Simulation summary

compound	space group	system	expt.	method	result
La₃OSn	Pm3̄m	biaxially strained by -0.8% in the (001) plane	-	DFT-r2SCAN	average volume per atom 25.6 Å³/atom
PdPtSn2S8	P-1	+3.6% biaxial strain in the (100) plane, other dimensions held	-	rev-vdW-DF2	energy difference ΔE with respect to the unstrained lattice 28.86 meV/atom; average in-plane normal stress (+ tensile, − compressive) 5.672 GPa
Si5C	P3m1	+1.6% biaxial strain in the (0001) plane	-	DFT-PBEsol	average volume per atom 17.0 Å³/atom
ordered Mg₀.₈Zn₀.₂S	I4̄m2	-	-	DFT-PBEsol	incompressibility 61 GPa
BiBr₆InK₂	R3	-	-	PET-OMat-S (machine-learned potential)	average volume per atom 40.5 Å³/atom
CoMn₂Zn	P4mm	-	-	DFT-r2SCAN	net magnetic moment μ 2.20 Bohr magnetons per atom
Ir₈MnTi	P4/m	-	-	DFT-PBEsol	N(E) within ~0.4 eV of EF 0.802 states/eV per atom; spin polarization around the Fermi energy 6.95 %; Voigt–Reuss–Hill shear modulus 199.3 GPa; Hill Young's modulus EH 495.8 GPa; highest Gamma-point phonon wavenumber of the calculated cell 263.5 cm⁻¹; highest spin magnetic moment among all atomic sites 2.629 μ_B
Cu₅Sr	F4̄3m	-	-	optB88-vdW	N(E) within ~0.2 eV of EF 0.573 states/eV per atom
HfMoV₄	F4̄3m	-	-	DFT-r2SCAN	lowest q = 0 optical phonon frequency ν_opt (minus sign if imaginary) 165.2 cm⁻¹
Al₅AsInSb₅	P3m1	(112̄0) biaxial strain, ε∥ = +3%, ε⊥ = 0	-	DFT (LDA)	theoretical direct band gap 0.227 eV
Ti6O	P-31m	+3.6% uniaxial strain along [0001]	unstrained Ti6O (P-31m): volume = 15.43 Å³/atom (diffraction)	r2SCAN+rVV10	average volume per atom 15.4 Å³/atom
BaBr₅ClPb₂	Cm	-	-	DFT-r2SCAN	mean Ba-site bond distance (CN = 6) 3.217 Å